crystal  symmetry  case  measured  functional  remark  result
monoclinic GeN4Si2  Pm, #6  (010) biaxial strain, ε = -0.75%  -  GFN1-xTB (tight binding)  -  V/N 11.7 Å³/atom
rhombohedral GeSi3  R3m, #160  +2.4% (0001) biaxial strain, out-of-plane dimension fixed  -  GFN1-xTB (tight binding)  -  lowest q = 0 optical phonon frequency ν_opt (minus sign if imaginary) 82.82 cm⁻¹
orthorhombic MoNbSe8W2  Pmm2, #25  +3% [001] uniaxial strain  -  PBE+D3(BJ)  -  lattice parameter a 3.298 Å; length of lattice vector b 12.57 Å; unit-cell parameter c 5.920 Å; volumetric mass density 8.038 g/cm³; average nearest-neighbor distance ⟨dNN⟩ 2.545 Å; distance from selenium to the closest atom in its first coordination shell 2.537 Å
orthorhombic MnO3Sr  C2221, #20  -  MnO3Sr (4H hexagonal perovskite, P63/mmc): band gap 2.5 eV (film, UV-Vis transmission)  PBEsol  not the ground state  calculated band gap 0.47 eV
Hg3S2Se  C2  -  -  MACE-MPA-0+D3(BJ) (machine-learned potential)  -  K0 26 GPa
hexagonal GeNiSi  P63/mmc, #194  -  -  PBEsol  -  volumetric mass density 6.418 g/cm³; average nearest-neighbor distance ⟨dNN⟩ 2.513 Å; lattice parameter a 4.342 Å; unit-cell parameter c 5.051 Å; average of the 11 shortest interatomic distances from the Si site 2.674 Å
NaScF4  R-3m  -  -  SevenNet-0 (machine-learned potential)  -  single-crystal elastic constant C44 33.43 GPa; VRH Poisson's ratio 0.300; aggregate compressional wave velocity VP 5.593 km s⁻¹; polycrystalline shear wave velocity 2.988 km s⁻¹; θD from elastic constants 426.0 K
monoclinic SSn2Te  Pm, #6  (010) biaxial strain, ε = -0.75%  -  PBEsol  -  lattice parameter a 4.408 Å; length of lattice vector b 4.251 Å; unit-cell parameter c 6.158 Å; volumetric mass density 5.743 g/cm³; average nearest-neighbor distance ⟨dNN⟩ 2.763 Å; distance from sulfur to the closest atom in its first coordination shell 2.629 Å
trigonal Mg2N2Sr  P-3m1, #164  -3.6% (0001) biaxial strain, out-of-plane dimension fixed  -  GW (G0W0 from PBE)  -  calculated Eg^dir 2.944 eV
trigonal AlAsInSb  P3m1, #156  (10-10) biaxial strain, ε = +1.5%  -  PBE+rVV10L  -  lowest q = 0 optical phonon frequency ν_opt (minus sign if imaginary) 42.22 cm⁻¹
tetragonal HfO2PbS  P4/mmm, #123  -  -  PBE  -  V/N 17.8 Å³/atom
orthorhombic Hf3O8V  Amm2, #38  -  -  PBE  doubtful  DOS within ~0.4 eV of EF 0.176 states/eV per atom; spin polarization near the Fermi level 99.87 %
K2GeF6  P-3m1  -1% uniaxial strain along [0001]  -  r2SCAN  -  strain energy Es 0.402 meV per atom; uniaxial tensile stress (negative in compression) -0.547 GPa
rock-salt CdS  -  -  CdS (wurtzite, zincblende): band gap 2.42 eV (300 K, direct)  HSEsol  -  calculated band gap 1.09 eV
tetragonal O8TiZr3  P-4m2, #115  -  -  PBEsol  doubtful  direction-averaged hole mass mh (harmonic mean) 1.527 m₀
orthorhombic Ag3Se2TaTe2  Cmm2, #35  -  -  HSE03  -  calculated Eg^dir 2.296 eV
rhombohedral Bi2Te3  R-3m, #166  (0001) biaxial strain, ε = +2%  unstrained Bi2Te3 (R-3m): volume 33.87 Å³/atom (diffraction)  PET-OMat-S+D3(BJ) (machine-learned potential)  -  V/N 34.4 Å³/atom
monoclinic CaO5PbV  C2/m, #12  -  -  PBE+U  -  net magnetization 0.00 μ_B/atom
monoclinic CdMgO4Zn2  Pm, #6  -  -  PBE  -  direction-averaged hole mass mh (harmonic mean) 0.529 m₀
SnSi3  R-3m  on the lattice of GeSi3  -  MACE-MPA-0 (machine-learned potential)  -  single-crystal elastic constant C44 17.44 GPa; VRH Poisson's ratio 0.412; aggregate compressional wave velocity VP 6.077 km s⁻¹; polycrystalline shear wave velocity 2.351 km s⁻¹; θD from elastic constants 287.4 K
monoclinic Cd5S4Se  Cm, #8  (010) biaxial strain, ε = +2%  -  PBEsol  -  calculated Eg^dir 0.664 eV
cubic SrSnO3  Pm-3m  -  -  WC  doubtful: it includes the strain energy of another functional's geometry  formation enthalpy -2.25 eV atom⁻¹
orthorhombic B2FeNi  Pmn21, #31  +1.5% [100] uniaxial strain  -  PBE  doubtful  DOS within ~0.2 eV of EF 0.288 states/eV per atom
trigonal C8GeSi7  P3m1, #156  uniaxial strain ∥ [0001]: -2.25%, transverse dimensions constant  -  r2SCAN  -  direction-averaged hole mass mh (harmonic mean) 0.671 m₀
hexagonal AlCGaO  P63mc, #186  -  -  PBE  -  V/N 10.9 Å³/atom
trigonal C8Si7Sn  P3m1, #156  (0001) biaxial strain, ε = -1.2%  -  PBEsol  -  direction-averaged hole mass mh (harmonic mean) 0.609 m₀; strain energy Es 5.458 meV per atom; mean biaxial stress (tension positive) -6.789 GPa
CdCu3SnSiO8  R3m  -  -  MACE-MPA-0 (machine-learned potential)  -  V/N 11.7 Å³/atom
InSb-I  -  -  microindentation hardness 225 kgf/mm² (zinc blende, 20 g load, PMT-3 microhardness tester), longitudinal speed of sound 3.7 km/s, transverse speed of sound 1.91 km/s (293 K), Debye temperature 200 K (calorimetric, limit at 0 K)  PBE+D3(BJ)  -  HV (empirical estimate) 2.919 GPa; aggregate compressional wave velocity VP 3.480 km s⁻¹; polycrystalline shear wave velocity 1.868 km s⁻¹; θD from elastic constants 189.0 K
Li5TaO5  C2/m  +1.5% uniaxial strain along [100]  -  PBE  -  strain energy Es 0.976 meV per atom; uniaxial tensile stress (negative in compression) 2.085 GPa
trigonal B2SiTa3  P-3m1, #164  -  -  RPBE  -  DOS within ~0.2 eV of EF 0.373 states/eV per atom
rhombohedral BiLi2O6Sb  R3, #146  -  -  HSE06@PBE  -  calculated band gap 3.25 eV
orthorhombic Co4FeO7Sr  Cmc21, #36  -  -  PBE+U  -  V/N 12.4 Å³/atom